| formula | symmetry | method | result | experiment |
|---|---|---|---|---|
| RbTa3O6 | P-62m | r2SCAN+rVV10 | E$_{f}$ -2.65 eV/atom | - |
| ZnTl$_{2}$S$_{4}$ | P2$_{1}$/m, no. 11 | HSE06 | calculated VBM–CBM gap 1.29 eV | - |
| AlSiTe3 | P-31m | G₀W₀@r2SCAN (with r2SCAN's spin-orbit coupling added) | calculated G₀W₀+SOC gap difference E$_{g}$(direct) − E$_{g}$(fundamental) 0.17 eV | - |
| orthorhombic GaLaO$_{3}$ | Pnma, no. 62 | r2SCAN | cell volume per atom 11.8 Å^3/atom | volume = 11.78 Å³/atom (diffraction) |
| LaSrH$_{4}$ | P4/mmm, no. 123 | r2SCAN | ħω_p (r²SCAN) 3.27 eV; r2SCAN resistivity of a square wire of width 8 nm at room temperature 55.4 uOhm cm; ρ$_{ph}$(77 K) from Ziman's formula with r2SCAN 5.99 uOhm cm; r2SCAN relative temperature coefficient of the electron-phonon resistivity, d(ln ρ)/dT, at room temperature 0.41 % per K; τ$_{Drude}$ (300 K, r2SCAN) 13.4 fs; ratio of the largest to the smallest principal resistivity calculated with r2SCAN 1.07 | - |
| CrB-type SrSi | - | r2SCAN with the coupling to phonons | electronic heat capacity coefficient γ$_{el}$ (r2SCAN functional) 1.53 mJ/(mol K²) | - |
| Bi$_{5}$F | I-4m2, no. 119 | r2SCAN+rVV10, for the best-conducting or the mean polarisation | energy ħω_pl of the lowest plasma resonance (highest-conductivity or mean polarisation) 5.24 eV | - |
| Ir$_{6}$GeP$_{2}$ | I4/mmm, no. 139 | r2SCAN | width of the hyperbolic energy window 0.00 eV; chroma in the L*a*b* color space 6; lightness in CIE L*a*b* colour space 69; a* (redness/greenness) 5; CIE b* -3; smallest principal plasma frequency ħω_p 7.36 eV | - |
| chalcopyrite SnZnAs$_{2}$ | I-42d, no. 122 | r2SCAN+rVV10, averaged at 300 K | mean hole effective mass m$_{h}$* 0.36 mₑ | hole mass = 0.35 m_e |
| rock-salt LaSb | Fm-3m, no. 225 | PBEsol | cell volume per atom 33.6 Å^3/atom | volume = 34.35 Å³/atom (diffraction) |
| Li3BiTe3 | R3c | r2SCAN+rVV10 | mass density 5.13 g cm⁻³; energy relative to competing phases 79 meV/atom; cohesive energy of the solid 2.91 eV/atom | - |
| ReNa$_{2}$NCl$_{4}$ | Imm2, no. 44 | rev-vdW-DF2 | cell volume per atom 24.2 Å^3/atom | - |
| Na2Ca5I12 | P-1 | r2SCAN | mass density 3.74 g cm⁻³; energy relative to competing phases 19 meV/atom; cohesive energy of the solid 3.22 eV/atom | - |
| ZrO$_{5}$C$_{4}$ | P1, no. 1 | r2SCAN+rVV10 | static relative permittivity 19.8 | - |
| BaTeF$_{6}$ | Pm, no. 6 | r2SCAN | mass density 4.84 g cm⁻³; cohesive energy of the solid 4.16 eV/atom | - |
| Bi$_{4}$K$_{5}$ | C2/m, no. 12 | r2SCAN+rVV10, for the best-conducting or the mean polarisation | energy ħω_pl of the lowest plasma resonance (highest-conductivity or mean polarisation) 0.86 eV | - |